Computed values

Q: What does Boltzmann equation in r2SCAN+U give for beryllium ferrite (Pnma, #62)?
A: The share of the lattice thermal conductivity that is tunnelling between modes at 300 K by the Boltzmann equation in r2SCAN+U is 5.13 % and the mean width of the phonons, as a share of their frequency, at 300 K by the Boltzmann equation in r2SCAN+U is 1.68 %.

Task: estimate the r2SCAN+U with independent particles and r2SCAN+U's gap result for NiAs2O4 (P42/mbc).
Answer: Abbe number 16.8, spread of the onset of absorption between polarisations 0.10 eV, electronic permittivity by independent particles 4.31, absorption coefficient at 589 nm 0.00 per μm and limiting solar efficiency of a film 50 nm thick 0.4 %

Q: What does r2SCAN+U give for BaHo2NiO5 (Immm) (temperature: 300)?
A: The share of the heat-carrying phonons' scattering that is by four-phonon collisions at 300 K by the Boltzmann equation in r2SCAN+U is 10.2 % and the free path beyond which half of the heat is carried at 300 K by the Boltzmann equation in r2SCAN+U is 10.7 nm.

Q: What does DFT-r2SCAN give for Cd3SeS2 (Cc, #9)?
A: The bulk modulus is 57 GPa.

Task: estimate the DFT-r2SCAN result for a (100)-oriented B1 yttrium monosulfide surface.
Answer: work function 2.2 eV

Task: estimate the Boltzmann equation in r2SCAN result for KAlTe2 (potassium aluminum telluride) (I4/mcm, #140).
Answer: share of the lattice thermal conductivity that is tunnelling between modes at 300 K by the Boltzmann equation in r2SCAN 4.80 %, ratio of the best direction's lattice thermal conductivity to the worst's at 300 K by the Boltzmann equation in r2SCAN 4.59, lattice thermal conductivity in its worst direction at 300 K by the Boltzmann equation in r2SCAN 0.84 W/(m K), mean width of the phonons, as a share of their frequency, at 300 K by the Boltzmann equation in r2SCAN 1.96 %, mean lattice thermal conductivity at 300 K by the Boltzmann equation in r2SCAN 1.84 W/(m K) and mean lattice thermal conductivity in r2SCAN at 300 K in grains of 20 nm 1.09 W/(m K)

Q: What does Boltzmann equation in r2SCAN+rVV10 give for In2BiAs (I-42d)?
A: The share of the lattice thermal conductivity that is tunnelling between modes at 300 K by the Boltzmann equation in r2SCAN is 1.68 % and the mean width of the phonons, as a share of their frequency, at 300 K by the Boltzmann equation in r2SCAN is 1.56 %.

Q: What does DFT-r2SCAN give for Ru6Ga5Ge (ruthenium gallium germanide) (Cmmm, #65)?
A: The calculated band gap is 0.0 eV.

Q: What does Meep, on r2SCAN+U give for V3(P2O7)2 (P2_1/c, #14)?
A: The wire-grid extinction ratio at 365 nm is 1.7 dB and the wire-grid transmittance at 365 nm is 88 %.

Task: estimate the DFT-r2SCAN result for the (10-1) surface plane of TaNb2C2 (tantalum niobium carbide) (C2/c, #15).
Answer: surface energy 2.2 J/m²

Task: estimate the DFT-r2SCAN result for BaFeF4 (barium iron fluoride) (Cmc2_1, #36).
Answer: density 4.93 g/cm³, energy above competing phases 25 meV/atom and cohesive energy 4.99 eV/atom
Experimentally, it has a density of 4.74 g/cm³.

Q: What does DFT-r2SCAN give for CuGaTeSe (Pmm2)?
A: The volume is 25 Å³ per atom.

Q: What does DFT-r2SCAN give for intermetallic Sc5MgIn3 (P6_3/mcm, #193) (remark: the magnetic order is undecided)?
A: The largest atomic moment is 0.39 μB, the magnetisation is 0.00 T, the size of the spin polarisation at Fermi level is 0.00 % and the lead of parallel spins over the best other order is -2 meV per magnetic atom.

Task: estimate the Boltzmann equation in r2SCAN result for MgZnO2 (magnesium zinc oxide) (Pna2_1, #33) (temperature: 300).
Answer: mean lattice thermal conductivity in r2SCAN at 300 K 25.65 W/(m K), lattice thermal conductivity in its worst direction at 300 K by the Boltzmann equation in r2SCAN 24.05 W/(m K), ratio of the best direction's lattice thermal conductivity to the worst's at 300 K by the Boltzmann equation in r2SCAN 1.19, mean width of the phonons, as a share of their frequency, at 300 K by the Boltzmann equation in r2SCAN 0.86 % and share of the lattice thermal conductivity that is tunnelling between modes at 300 K by the Boltzmann equation in r2SCAN 0.99 %

Q: What does Boltzmann equation in the hybrid HSE06 give for Mg2(BO3)F (Pnma, #62)?
A: The share of the lattice thermal conductivity that is tunnelling between modes at 300 K by the Boltzmann equation in HSE06 is 9.56 %, the ratio of the best direction's lattice thermal conductivity to the worst's at 300 K by the Boltzmann equation in HSE06 is 1.65, the lattice thermal conductivity in its worst direction at 300 K by the Boltzmann equation in HSE06 is 6.61 W/(m K), the mean width of the phonons, as a share of their frequency, at 300 K by the Boltzmann equation in HSE06 is 1.79 %, the mean lattice thermal conductivity at 300 K by the Boltzmann equation in HSE06 is 8.30 W/(m K) and the mean lattice thermal conductivity in HSE06 at 300 K in grains of 20 nm is 4.61 W/(m K).

Q: What does DFT-r2SCAN give for CaTaN2 (calcium tantalum nitride) (R-3m, #166)?
A: The resistivity at 300 K of a square wire 8 nm wide in r2SCAN is 63.7 μΩ cm.

Task: estimate the DFT-r2SCAN result for CsTbCdSe3 (cesium terbium cadmium selenide) (Cmcm, #63).
Answer: density 5.51 g/cm³ and energy above competing phases -8 meV/atom
Experiment gives it a density of 5.682 g/cm³ (orthorhombic, 153 K, X-ray density).

Q: What does DFT-r2SCAN give for CaPbGeO5 (C2/c, #15)?
A: The net moment is 0.0 μB per atom.

Task: estimate the r2SCAN+rVV10 result for BaCa2Sb2 (barium calcium antimonide) (P-3m1, #164).
Answer: density 3.98 g/cm³, energy above competing phases -34 meV/atom and cohesive energy 3.73 eV/atom

Q: What does DFT-r2SCAN give for GdHIF (R-3m, #166)?
A: The largest atomic moment is 6.88 μB, the magnetisation is 0.00 T and the lead of parallel spins over the best other order is -2 meV per magnetic atom.

Q: What does r2SCAN+rVV10 give for the (101) surface plane of LiCd2InTe4 (lithium cadmium indium telluride) (I-42m, #121)?
A: The surface energy is 0.5 J/m².

Task: estimate the DFT-r2SCAN result for a (02-21)-oriented intermetallic Ni2GaAl2 surface (P-3m1, #164) (NSP calculation).
Answer: work function 4.3 eV

Task: estimate the DFT-r2SCAN result for a (221)-oriented B2 YRh surface.
Answer: surface energy 1.5 J/m²

Task: estimate the r2SCAN+U result for 4H-barium manganite.
Answer: volume 13 Å³ per atom
Experimentally, BaMnO3 (R-3m) has a volume of 12.93 Å³/atom (diffraction).